Calculations on KHg2InSe4 in I222 (+3% shear strain between [100] and [010]) with DFT (r2SCAN) yield a ΔE vs. the undeformed cell of 1.209 meV/atom and a shear stress of 0.411 GPa. With MACE-MPA-0 (machine-learned potential), we obtain for ZrTa2NbSi2 in #8 a lowest zone-center optical phonon frequency (negative if imaginary) of 82.17 cm-1. With DFT (r2SCAN), we obtain for TiNiSi4 in #166 (uniaxial strain ε = +0.75% along [11-20]) a lowest zone-center optical phonon frequency (negative if imaginary) of 151.1 cm-1. With DFT (PBEsol), we obtain for CsPb2F5 in #139 (uniaxial strain ε = -1.6% along [100]) an ε(0) of 16.9. Calculations on CaZnC2N4 in #166 (superlattice period 2 + 2) with DFT-LDA (remark: doubtful: it includes the strain energy of another functional's geometry) yield an E_form of -0.71 eV atom⁻¹. Calculations on Pb5CdSe3Te3 in P3m1 with hybrid DFT (HSE06) yield a calculated E_g^dir of 1.098 eV. Calculations on TiSi in Cmcm with DFT (r2SCAN) yield a density of states N(E) averaged over approximately E_F ± 0.4 eV of 0.438 states/eV per atom and a highest Γ-point phonon frequency of the simulation cell of 463.5 cm-1. Calculations on In2GaBSb2P2 in #25 with DFT (r2SCAN) yield a lattice parameter a of 3.981 angstrom, a unit-cell edge length b of 8.222 angstrom, a lattice parameter c of 5.953 angstrom, a mass density of 5.246 g/cm3 and an average nearest-neighbor distance of 2.366 angstrom. Calculations on BNbO4 in #216 with SevenNet-0 (machine-learned potential) yield a K_0 of 132 GPa. With DFT (PBEsol), we obtain for ordered Mo0.25W0.75O3 in #75 a highest Γ-point phonon frequency of the simulation cell of 1049 cm-1. Calculations on Sr2ZnPAs in #11 with DFT (PBEsol) yield a K_0 of 40 GPa. With hybrid DFT (HSE06), we obtain for TeO3 in #52 (remark: doubtful: it includes the strain energy of another functional's geometry) an energy per atom referenced to the R-3c structure of 28.40 meV/atom. With hybrid DFT (HSE06), we obtain for LaThN2I in #11 (at a pressure of 3 GPa) a calculated E_g^dir of 3.122 eV. With DFT (PBEsol), we obtain for calcite (CaCO3) (remark: without LO-TO splitting) an ω_max(Γ) of 1432 cm-1. Measurements on CaCO3 (calcite, R-3c) find a highest zone-centre phonon of 1440 cm⁻¹ (powder, film, micro-Raman). With rVV10, we obtain for Zr2SnS2Se4 in #156 (uniaxial strain ε = +1.2% along [11-20]) a calculated E_g^dir of 0.794 eV. Calculations on Ti3WZn2 in #123 (using the Ti3WAl2 cell parameters) with DFT (r2SCAN) yield a resistivity ρ at 300 K of 39.2 μΩ·cm. Calculations on AsSeCl in P3m1 (at 4 GPa) with HSE06+D3 yield a relative change in volume ΔV/V_0 of -11.06 %. Calculations on Ti3InSi2 in #123 with DFT (PBEsol) yield a lowest zone-center optical phonon frequency (negative if imaginary) of 83.56 cm-1. Calculations on LiRhS2 in P-3m1 (+3% shear strain between [0001] and [1-100]) with hybrid DFT (HSE06) yield a calculated E_g^dir of 2.134 eV. With hybrid DFT (HSE06), we obtain for Ag4C2SO5 in #6 a calculated bandgap of 1.66 eV. Calculations on In2BiSbS6 in #31 (biaxially strained by -0.75% in the (100) plane) with hybrid DFT (HSE06) yield a first-shell S bond distance (max.) of 3.137 angstrom and a relative change in the (100) interplanar spacing of 0.236 %. With AFQMC, we obtain for BaSiN2 in I-42d a cohesive energy E_c of 5.329 eV atom⁻¹. Calculations on ordered Mg0.6Zn0.4Se in #12 with DFT (r2SCAN) yield a mass density of 5.012 g/cm3, an average nearest-neighbor distance of 2.681 angstrom, a lattice parameter a of 12.69 angstrom, a unit-cell edge length b of 3.827 angstrom, a lattice parameter c of 9.375 angstrom and a β (conventional cell) of 119.4 °. With DFT-LDA, we obtain for GaAl2PBi2 in #156 (using the GaAl2PSb2 cell parameters) a density of states N(E) averaged over approximately E_F ± 0.2 eV of 0.079 states/eV per atom. With DFT (PBEsol), we obtain for HfPd2Al in #139 a volume of 16.0 Å^3/atom. Calculations on LaNi2P2 in #139 (biaxially strained by +1% in the (001) plane) with DFT (PBEsol) yield a c-axis resistivity–mean free path product of 12.33 10⁻¹⁶ Ω m², a ΔE vs. the undeformed cell of 2.331 meV/atom and an average in-plane normal stress (+ tensile, − compressive) of 2.389 GPa. With SCAN+rVV10, we obtain for CdGe2Br6 in #12 a direction-averaged hole mass m_h (harmonic mean) of 1.463 m₀. Calculations on ordered GeSe0.25Te0.75 in #123 with PET-OMAD-S (machine-learned potential) yield a lowest zone-center optical phonon frequency (negative if imaginary) of -102.4 cm-1. With PET-OMat-S (machine-learned potential), we obtain for Ni2CuAg5 in #10 an arithmetic mean of the Voigt and Reuss shear moduli of 34.48 GPa, a Young's modulus (Voigt–Reuss–Hill average) of 93.72 GPa, a highest Γ-point phonon frequency of the simulation cell of 229.0 cm-1, a mixing energy relative to NiCu3 and NiAg3 in the R-3m structure of 52.45 meV/atom, a Poisson's ratio from the Hill-averaged bulk and shear moduli of 0.359 and a polycrystalline longitudinal sound velocity of 4.003 km/s. With CHGNet 0.3.0 (machine-learned potential), we obtain for Ti2CuPd5 in #139 (biaxially strained by -1.2% in the (001) plane) (remark: without LO-TO splitting) an ω_max(Γ) of 188 cm-1. Calculations on TiSi5Mo2Ru4 in #139 with SevenNet-0 (machine-learned potential) yield an E_form of -0.69 eV atom⁻¹. With vdW-DF, we obtain for K2PoI6 in I4/m (remark: doubtful) a direction-averaged hole mass m_h (harmonic mean) of 1.106 m₀.